Crystal; Space group; Case; Method; Atomic volume [Å3/atom]; expt.
CuAu-ordered CuInS2; P-4m2; +2% biaxial strain in the (100) plane; DFT-PBEsol; 21; unstrained CuInS2 (I-42d): volume 21.04 Å³/atom (diffraction)